Sc$_2$ZrN$_3$ in #71, under uniaxial strain of -1% in the [010] direction | r2SCAN | longest N–neighbour distance in the first coordination sphere: 2.278 Å | strain averaged over the two transverse directions: 0.197 %
ZrPd$_2$O$_6$ in #162 | MACE-MPA-0 (machine-learned potential) | volume per atom: 12 Å³ per atom
TiReS3Se in P3m1 | r2SCAN+D3(BJ) | volume per atom: 19 Å³ per atom
Ni$_6$GaAs in #123 | HSE06 (remark: doubtful: it includes the strain energy of another functional's geometry) | formation energy: -0.2 eV atom⁻¹
Cu$_3$C in #167 | PBEsol | maximum phonon frequency at Γ (simulation cell): 696.9 cm-1
Ca$_2$AgIn in #123 | PET-OMat-S (machine-learned potential) (remark: without LO-TO splitting) | highest-frequency Γ mode without LO–TO splitting: 184 cm-1
Gd$_2$B in #166 | HSE06 | magnetization M: 5.4 μ_B/atom
RbK4AuSb2 in R-3m | PBEsol+D3 (remark: without LO-TO splitting) | highest-frequency Γ mode without LO–TO splitting: 181 cm-1
Bi$_4$P$_2$S$_3$ in #164 | sX-LDA | volume per atom: 25 Å³ per atom
ZnAl2S4 in R-3m | rVV10 | formation energy: -1.1 eV atom⁻¹
inverse Heusler Fe$_2$CoSi, (001) in-plane biaxial strain of +1.5%, no out-of-plane cell relaxation | LDA | magnetization M: 1.2 μ_B/atom [experiment: unstrained Fe2CoSi (F-43m): saturation moment per atom 1.3 μB (polycrystal, 1.8 K, SQUID magnetometry)]
WIrTiAl in #216 | PBEsol | wavenumber of the lowest-lying optical phonon at the Brillouin zone centre (negative if imaginary): 98.34 cm-1
L12 CrPt$_3$ in #221, (001)-plane biaxial strain: +0.75% | PBEsol | wavenumber of the lowest-lying optical phonon at the Brillouin zone centre (negative if imaginary): 120.1 cm-1
Li2PbGeSe4 in I-42m | vdW-DF3-opt2 | formation energy: -0.8 eV atom⁻¹
Y2Ag2Se3S in Cm, at 2 GPa | r2SCAN+D3(BJ) | mean electronic dielectric constant ε$_∞$: 7.014 | directionally averaged long-wavelength refractive index: 2.648
TaRh$_2$Al$_3$ in #123 | HSE06 | formation energy: -1.0 eV atom⁻¹
In$_2$O$_3$ (indium(III) oxide) in #12 | LMBJ | calculated bandgap: 3.1 eV [experiment: In2O3 (Ia-3): band gap 2.8 eV (indirect)]
MgCdHg$_4$Te$_6$ in #156, (0001)-plane biaxial strain: +1% | r2SCAN | wavenumber of the lowest-lying optical phonon at the Brillouin zone centre (negative if imaginary): 15.04 cm-1
NiAs-type SnCu | HISS | DOS near E$_F$ (about ±0.2 eV): 0.249 states/eV per atom | average electron speed at the Fermi level: 14.10 10⁵ m/s
CuAgCdSnS$_2$Se$_2$ in #1 | r2SCAN+D3(BJ) (remark: doubtful: the gap is so narrow that the bands may be inverted) | electron band mass: 0.05 m_0
NaSnCl$_3$ (sodium tin trichloride) in #36 | LDA | harmonic average of the effective mass of holes over crystal directions: 1.285 m_0
TiTaAgC in #160 | PBEsol (remark: without LO-TO splitting) | highest-frequency Γ mode without LO–TO splitting: 687 cm-1
L12 NiPt$_3$ | PBEsol | volume per atom: 14 Å³ per atom
Cu$_2$YGaS$_4$ in #82, at the lattice parameters of Cu$_2$InGaS$_4$ | PBEsol | wavenumber of the lowest-lying optical phonon at the Brillouin zone centre (negative if imaginary): 48.63 cm-1
Cd2PtO4 in Pbam | HSE06 | ρ: 9.427 g cm⁻³ | nearest-neighbor distance averaged over all atoms: 2.096 Å | a-axis length: 5.533 Å | lattice parameter b: 9.828 Å | c lattice constant: 3.135 Å | average distance from the Cd site to its 7 nearest neighbors: 2.419 Å
ordered In$_{0.4}$Al$_{0.6}$P in #119 | TPSS | harmonic average of the effective mass of holes over crystal directions: 0.294 m_0
MgPb$_3$S$_4$ in #12 | HSE06 | volume per atom: 24 Å³ per atom
Ga$_4$SiO$_8$ in #12, (001)-plane biaxial strain: +1.5% | PBEsol | wavenumber of the lowest-lying optical phonon at the Brillouin zone centre (negative if imaginary): 102.9 cm-1 | mean electronic dielectric constant ε$_∞$: 3.826 | directionally averaged long-wavelength refractive index: 1.956
SrAsH in #11, (010)-plane biaxial strain: +1.6% | r2SCAN (remark: without LO-TO splitting) | highest-frequency Γ mode without LO–TO splitting: 2001 cm-1
Mg$_2$Cd$_4$S$_5$Se in #25 | BEEF-vdW | volume per atom: 21 Å³ per atom
ScNb$_5$ in #65 | PBEsol | longitudinal wave velocity of the polycrystalline aggregate: 4.803 km s⁻¹ | polycrystalline transverse sound velocity: 1.806 km s⁻¹ | Debye temperature from elastic wave velocities: 232.4 K
Ga$_3$PAs$_2$ in #25 | SCAN0 | calculated direct band gap: 2.487 eV